Q: What does hybrid DFT (HSE06) give for CoPdAu2In in P3m1, no. 156 (+2% uniaxial strain along [0001], other dimensions held)?
A: The average DOS within approximately ±0.4 eV of the Fermi level is 0.371 states/eV per atom, the maximum spin magnetic moment on a single atom is 2.148 Bohr magnetons, the energy relative to the unstrained structure is 4.192 meV/atom and the uniaxial stress σ (positive in tension) is 3.184 GPa.

Q: What does AM05 give for InFeGaF6 in C2?
A: The magnetization M is 0.44 Bohr magnetons per atom.

Task: estimate the PET-OMat-S (machine-learned potential) result for GaAl5P5As in P3m1, no. 156.
Answer: E_form -0.57 eV per atom

Q: What does DFT (r2SCAN) give for Y4Ag2ZnGa in R-3m?
A: The elastic stiffness constant C33 is 121.6 GPa, the elastic stiffness constant C44 is 29.44 GPa, the Poisson's ratio (Hill) is 0.301, the isotropic aggregate VP is 4.255 km s⁻¹, the transverse wave speed cT in a polycrystalline solid is 2.269 km s⁻¹ and the θD from elastic constants is 263.8 K.

Task: estimate the PET-MAD-S 1.6 (machine-learned potential) result for RbLiH2Br2Cl2 in C2, no. 5 (C2 order with 44% unlike pairs) (remark: doubtful: it relaxed to a cell whose proportions differ from the given one's by over 8%).
Answer: energy per atom referenced to the C2-ordered phase with 67% unlike pairs 3.092 meV/atom

Q: What does PET-OMat-S (machine-learned potential) give for MgCd3STe3 in P3m1, no. 156?
A: The lowest optical-branch frequency at the BZ center (negative for an imaginary mode) is 24.17 cm⁻¹.

Task: estimate the SevenNet-l3i5 (machine-learned potential) result for PbGeTeO6 in P-6c2, no. 188.
Answer: compression modulus 101 GPa

Task: estimate the DFT (PBEsol) result for Pb4SSe2Te in C2/m, no. 12 (+1.5% biaxial strain in the (001) plane, other dimensions held) (remark: doubtful).
Answer: average electron effective mass 0.12 mₑ

Q: What does r²SCAN+rVV10 give for Ca3Sn2O7 in I4/mmm (on the lattice of Ca3V2O7)?
A: The calculated band gap is 5.14 eV.

Q: What does r²SCAN+D3(BJ) give for ZrTi2Se6 in C2/m, no. 12?
A: The lattice parameter a is 16.22 Å, the lattice parameter b is 3.631 Å, the c-axis lattice parameter is 7.565 Å, the crystallographic density Dx is 5.130 g/cm³, the average nearest-neighbor distance is 2.565 Å and the conventional unit cell angle β is 106.3 degrees.

Q: What does DFT (LDA) give for MgLi2SiS2Se2 in Pm, no. 6 (Pm order with 58% unlike pairs) (remark: doubtful: it includes the strain energy of another functional's geometry)?
A: The E_form is -1.11 eV per atom.

Q: What does SevenNet-0 (machine-learned potential) give for TbMn4Au in F-43m (remark: not the ground state)?
A: The E_form is 0.09 eV per atom.

Q: What does hybrid DFT (HSE06) give for Ti2TaIr in Ama2?
A: The average DOS within approximately ±0.2 eV of the Fermi level is 0.521 states/eV per atom.

Q: What does OFR2 give for CaLa2RhO6 in R-3, no. 148 (-1.5% biaxial strain in the (0001) plane)?
A: The calculated band gap is 0.00 eV.

Task: estimate the hybrid DFT (HSE06) result for half-Heusler HoNiBi.
Answer: calculated band gap 0.00 eV

Task: estimate the r²SCAN+rVV10 result for BaHg2P2 in P-3m1.
Answer: average DOS within approximately ±0.2 eV of the Fermi level 0.053 states/eV per atom

Task: estimate the DFT (r2SCAN) result for SnGeSi6 in I-4 (+1.2% biaxial strain in the (100) plane).
Answer: hole effective mass (harmonic mean over directions) 0.178 mₑ, energy relative to the unstrained structure 3.048 meV/atom and ⟨σ∥⟩ (tension positive) 1.848 GPa

Task: estimate the TM result for CaSnC2O6 in R-3, no. 148.
Answer: E_form -1.82 eV per atom

Task: estimate the DFT (PBEsol) result for Ti2MoIr2CoAl2 in P-4m2.
Answer: lowest optical-branch frequency at the BZ center (negative for an imaginary mode) 112.6 cm⁻¹

Q: What does DFT (r2SCAN) give for Ti4O5 in I4/m (+2% biaxial strain in the (001) plane)?
A: The lattice parameter a is 6.728 Å, the c-axis lattice parameter is 4.105 Å, the crystallographic density Dx is 4.852 g/cm³, the average nearest-neighbor distance is 2.046 Å, the d_min(Ti–first shell) is 2.028 Å and the d_max from Ti to its first coordination shell is 2.162 Å.
Experiment gives unstrained Ti4O5 (tetragonal, I4/m) a = 6.632, c = 4.156 Å (phase stable below 720 C, X-ray diffraction).

Q: What does HSE12s give for a sheet of GeSc2Se4?
A: The calculated minimum direct band gap is 1.173 eV.

Task: estimate the PBEsol+DMFT result for NiWSe4 in P2/c, no. 13 (+0.75% uniaxial strain along [100]).
Answer: largest local d moment surviving at long times in the paramagnet 0.195 Bohr magnetons, maximum instantaneous local moment of a d shell 1.085 Bohr magnetons and quasiparticle mass renormalization 1.169

Task: estimate the DFT (r2SCAN) result for Y2Hf3N4 in P-3m1, no. 164 (on the lattice of Sc2Hf3N4) (remark: doubtful).
Answer: average DOS within approximately ±0.2 eV of the Fermi level 0.294 states/eV per atom

Q: What does DFT (PBEsol) give for Mn4S3Se in P3m1, no. 156?
A: The average DOS within approximately ±0.2 eV of the Fermi level is 0.481 states/eV per atom, the spin polarization near the Fermi level is -52.67 % and the maximum spin magnetic moment on a single atom is 4.314 Bohr magnetons.

Q: What does DFT (PBEsol) give for TaAu2 in Immm, no. 71?
A: The lowest optical-branch frequency at the BZ center (negative for an imaginary mode) is 87.10 cm⁻¹.

Task: estimate the DFT (r2SCAN) result for CoPtAl2 in P2_1, no. 4 (+1.5% uniaxial strain along [100], other dimensions held).
Answer: calculated band gap 0.00 eV

Task: estimate the rev-vdW-DF2 result for HfZrV2Se8 in P2/m, no. 10 (at 1 GPa).
Answer: average DOS within approximately ±0.4 eV of the Fermi level 0.514 states/eV per atom, spin polarization near the Fermi level 55.74 % and maximum spin magnetic moment on a single atom 1.208 Bohr magnetons

Task: estimate the DFT (PBEsol) result for Co4Ag in R-3m, no. 166 (on the lattice of Co4Cu).
Answer: calculated band gap 0.00 eV

Q: What does hybrid DFT (HSE06) give for 2H-GaSb (on the lattice of AlSb)?
A: The calculated minimum direct band gap is 0.370 eV.
When GaSb (P63mc) is measured, the band gap is 0.84 eV (nanostructure, monochromated valence EELS onset).

Q: What does r²SCAN-L give for AgCu3Zn4 in P4/mmm, no. 123 (-1.5% uniaxial strain along [001])?
A: The average DOS within approximately ±0.2 eV of the Fermi level is 0.240 states/eV per atom.

Task: estimate the hybrid DFT (HSE06) result for Ca6AlGaO2 in Fm-3m.
Answer: average DOS within approximately ±0.2 eV of the Fermi level 0.563 states/eV per atom

Q: What does r²SCAN+D3(BJ) give for NbW2S5Te in Cm, no. 8?
A: The d_min(W–first shell) is 2.389 Å and the d_max from W to its first coordination shell is 2.720 Å.